Formula; Symmetry; Functional; Compression modulus [GPa]; experiment
TiMo2; I4/mmm; MACE-MPA-0 (machine-learned potential); 224; -
KInO2; P63/mmc; MACE-MPA-0+D3(BJ) (machine-learned potential); 86; -
Cu4MnNiGe2S8; Amm2; MACE-MPA-0 (machine-learned potential); 73; -
LiAgPbMnCl6; R3; HISS; 30; -
LaCo2GeN; Cmcm; GGA-PBEsol; 158; -
ordered TaW4.5Mo0.5; P-3m1; PET-MAD-S 1.6 (machine-learned potential); 215; -
Cu3Ag2Al4; Imm2; PET-OMat-S (machine-learned potential); 103; -
Hf2CuGe; P21/m; r²SCAN; 147; -
Rb4K2AsP; C2/m; MACE-MPA-0 (machine-learned potential); 15; -
Al8Si; I4/mmm; GGA-PBEsol; 83; -
Li3PSe4; Pmn21; GGA-PBEsol; 27; -
Zr6Mn7; R-3m; r²SCAN; 168; -
InAuAs2; C2/m; GGA-PBEsol; 65; -
ThPo2Br2; C2/m; GGA-PBEsol; 25; -
Ba2Pt2Ga2SnPbGe2; C2; PET-OMAD-S (machine-learned potential); 69; -
Sc2SbTe; P4/mmm; PET-OMAD-S (machine-learned potential); 70; -
BaAl3GaO7; P63; r²SCAN; 164; -
CoAu5In4; Cm; r²SCAN; 101; -
1T-ZrS2; P-3m1; rVV10; 39; bulk modulus = 32.7 GPa (powder, synchrotron XRD without pressure medium)
MgScGaSe4; P222; HSE; 35; -
Ti3Rh3Pt3CuPd2; P-1; PET-OMat-S (machine-learned potential); 209; -
IrCoCuAl; F-43m; GGA-PBEsol; 215; -
LaAgSi; Cmcm; GGA-PBEsol; 84; -
TiNb3Al6Pt6; Pmm2; PET-OMAD-S (machine-learned potential); 172; -
CoPt2Cu; R3m; GGA-PBEsol; 238; -
Cu2InAlTe4; I-42m; PET-OMAD-S (machine-learned potential); 52; -
Pb4S2SeTe; R-3m; GGA-PBEsol; 54; -
V2Mo5; C2/m; GGA-PBEsol; 259; -
Ag5Cu4; Fmmm; PET-MAD-S 1.6 (machine-learned potential); 101; -
InGa3Al2AsSb5; P1; MACE-MPA-0 (machine-learned potential); 49; -
Nb2V2B3; C2/m; GGA-PBEsol; 196; -
NaPb4B3N6; Im-3m; HISS; 87; -